scheelite-type CaMoO4 (I41/a) (+1.5% uniaxial strain along [110]) was studied in PBEsol (remark: without LO-TO splitting), where its maximum zone-center phonon frequency (no LO-TO splitting) equals 877 cm^-1. Experiment gives unstrained CaMoO4 (scheelite, I41/a) a highest zone-centre phonon of 880 cm⁻¹ (powder, Raman). Within PBEsol, lanthanum iron phosphide (LaFe2P2) (#139) (under 6 GPa pressure) (remark: without LO-TO splitting) is found to have a maximum zone-center phonon frequency (no LO-TO splitting) of 446 cm^-1.